Calculated properties

A (001) film of Cr (about 10 Å thick) was studied in DFT-PBEsol (remark: doubtful), where its density of states within about 0.2 eV of the Fermi level equals 1.313 states/eV per atom.
Within PET-MAD-S 1.6 (machine-learned potential), the (110) facet of AlN (aluminum nitride) [F-43m] (thickness t = 9.3 Å) is found to have a surface energy of 2.49 J/m2.
WSSe [P-3m1] was studied in DFT-PBE (remark: doubtful: it includes the strain energy of another functional's geometry), where its formation energy equals -0.67 eV/atom.
Within revPBE+D3, a (0001) thin film of MgSnO3 (magnesium tin oxide) (with a thickness of about 10 Å) is found to have an ionization potential of 5.93 eV.
Within MS2, a neutral nitrogen monovacancy (next to 1 Ge, 1 Si and 2 Sn) in GeN8Si2Sn3 [Imm2] (28 atoms per supercell) (remark: doubtful) is found to have a net spin moment of the cell of 0.332 μB and a largest spin moment on one atom of 0.046 μB.
Within DFT-PBE, the (010) facet of intermetallic NbWMo [Fmm2] (thickness t = 6.8 Å) is found to have a density of states within about 0.2 eV of the Fermi level of 1.091 states/eV per atom.
In experiments on undoped PdSSe (PdS2 type), the band gap is 0.65 eV. A neutral palladium antisite on the selenium site in PdSSe [P21/c] (24 atoms per supercell) was studied in DFT-HSE06, where its calculated widest gap near the Fermi level equals 0.479 eV and its calculated gap between filled and empty levels equals 0.479 eV.
When LiBr (Fm-3m) is measured, the optical gap is 7.2 eV (lowest absorption peak). wurtzite LiBr [P63mc] was studied in DFT-r2SCAN, where its calculated widest gap near the Fermi level equals 5.711 eV and its calculated gap between filled and empty levels equals 5.711 eV.